First-principles data

Hf3PtS8 (hafnium platinum sulfide) (space group P2/m, no. 10) by r²SCAN+D3(BJ) => theoretical band gap 1.28 eV
zinc-blende tin monocarbide, neutral vacancy on the carbon sublattice (VC), 32-atom cell, C-rich growth conditions by PET-OMat-S (machine-learned potential) => formation energy 0.37 eV
CeIr2Ge2 (space group P4/nmm), (100) surface, 4.2 Å film by r²SCAN => density of states within about 0.2 eV of the Fermi level 0.593 states/eV per atom, spin polarisation near the Fermi level 32.18 %, largest spin moment on one atom 0.573 μB
thallous carbonate(001) surface (space group C2/m, no. 12), 6.4-Å-thick slab by r²SCAN+rVV10 => surface energy 0.23 J/m2
ScRh3C (scandium rhodium carbide) (space group Pm-3m, no. 221), neutral oxygen at an interstitial site (O_{i}), 35-atom supercell, referenced to the pure elements by HSE06 (remark: doubtful: it includes the strain energy of another functional's geometry) => formation energy -0.58 eV
MgHgS2 (magnesium mercury sulfide) (space group R-3m, no. 166), antimony on the sulfur site (SbS), site fraction 1/14 by r²SCAN => lattice constant a 3.961 Å, lattice constant c 21.84 Å, mean distance from the doped site to its 4 nearest neighbours 2.833 Å, change in volume per atom 2.681 %
GaAl3As2P2 (space group Pm), neutral Ga vacancy, 32-atom cell, from the pure elements by r²SCAN => formation energy 4.71 eV
copper zinc tin sulphide (space group I-4, no. 82), titanium on the zinc site (TiZn), site fraction 1/5 by BLYP => theoretical gap between filled and empty levels 0.000 eV
Co2HfSi2 (cobalt hafnium silicide) (space group I4/mmm, no. 139), iron on the silicon site (FeSi), site fraction 1/10 by HSE06 (remark: doubtful: it includes the strain energy of another functional's geometry) => substitution energy 4.19 eV
Nb2MoSi2 (niobium molybdenum silicide) (space group P4/mbm, no. 127) by HSE06 => volume 15.1 Å³/atom
O3-nickel(IV) oxide, 2D sheet, 3 ML by rVV10 => electron affinity 7.22 eV
Rb4In4PoTe3 (space group Cm, no. 8) by PBEsol => formation energy -0.61 eV/atom
La-Zn-In compound La2ZnIn (space group P4/mmm, no. 123), neutral vacancy on the indium sublattice (VIn), 32-atom supercell, referenced to the pure elements by MACE-MPA-0 (machine-learned potential) => formation energy 1.63 eV
Ca2Pt4CuGe3 (calcium platinum copper germanide) (space group P-4m2, no. 115), neutral copper-on-germanium antisite defect (CuGe) (4-fold site), 30-atom supercell, referenced to the pure elements by r²SCAN => formation energy 0.89 eV
ZrVO4 (zirconium vanadium oxide) (space group P2/c, no. 13), neutral hydrogen at an interstitial site (H_{i}), supercell size: 24 atoms by PBEsol+U => net spin moment of the cell 5 μB, largest spin moment on one atom 1.761 μB
Fe-Co-Pt compound Fe4CoPt3 (space group I4/mmm, no. 139), (100) surface plane, 9.4-Å-thick slab by PBEsol => surface energy 2.57 J/m2
γ-CuTi-type TiAg by r²SCAN => lattice constant a 2.901 Å, lattice constant c 8.149 Å [observed: a = 2.903 Å]
yttrium monoaluminate (space group Pnma, no. 62), molybdenum on the aluminum site (MoAl), site fraction 1/8 by mTASK => net spin moment of the cell 3 μB
Cs4HClBr2 (space group P2/m, no. 10), tellurium on the chlorine site (TeCl), site fraction 1/4 by WC => theoretical widest gap near the Fermi level 3.414 eV, theoretical gap between filled and empty levels 0.000 eV
Sr3Ga2O6 (space group I4/mmm), (101) surface, 7.6 Å film by r²SCAN => electron affinity 3.06 eV
Ba2Ag2S2Se (space group C2/m), (001) surface, 5.9 Å film by PBEsol => surface energy 0.31 J/m2
Zr-Cu-Zn compound ZrCu2Zn10 (space group P-1, no. 2), cadmium on the zinc site (CdZn) (10-fold site), site fraction 1/20 by r²SCAN => lattice constant a 5.040 Å, lattice constant b 6.581 Å, lattice constant c 6.632 Å, mean distance from the doped site to its 10 nearest neighbours 2.670 Å, change in volume per atom 2.399 %
V-Pd compound V3Pd2 (space group I4/mmm, no. 139), neutral vacancy on the vanadium sublattice (v_{V}) (13-fold site), supercell size: 25 atoms by r²SCAN => mean outward shift of the defect site's first shell of neighbours -0.029 Å, largest shift of a host atom 0.138 Å
D03 Fe3Ga, magnesium on the gallium site (MgGa), site fraction 1/8 by PET-OMat-S (machine-learned potential) => substitution energy 1.25 eV
ZnGePAs(010) surface (space group Cc, no. 9), 3.9-Å-thick slab by HSE06 => electron affinity 4.18 eV
InAlAsSb (space group P3m1, no. 156), neutral arsenic-on-indium antisite defect (AsIn), 36-atom supercell, referenced to the pure elements by AM05 (remark: doubtful: it includes the strain energy of another functional's geometry) => formation energy 1.42 eV
HP2-silicon(IV) sulfide by HISS => theoretical widest gap near the Fermi level 4.339 eV, theoretical gap between filled and empty levels 4.339 eV
W2TiSi2C5 (space group R3m), In substituting for Si (site 2 of 2), 1 in 8 by r²SCAN => lattice constant a 3.190 Å, lattice constant c 41.41 Å, mean distance from the doped site to its 4 nearest neighbours 2.174 Å, change in volume per atom 2.377 %
TaW7 (space group P-4m2), neutral H interstitial, 32-atom cell, W-rich by PBEsol => formation energy 0.08 eV
Pd8Te (palladium telluride), (110)-oriented film, t ≈ 12 Å, outermost Pd atoms replaced with Ni by HISS => magnetic moment 0.34 μB/atom
U2Ir2Ga (space group P4/mbm) by PBEsol+SOC => magnetic moment 0.11 μB/atom
MnRhCoGe (manganese rhodium cobalt germanide) (space group F-43m, no. 216), palladium on the rhodium site (PdRh), site fraction 1/8 by PBEsol => density of states within about 0.4 eV of the Fermi level 0.443 states/eV per atom, spin polarisation near the Fermi level 18.80 %, net spin moment of the cell 40.81 μB, largest spin moment on one atom 3.401 μB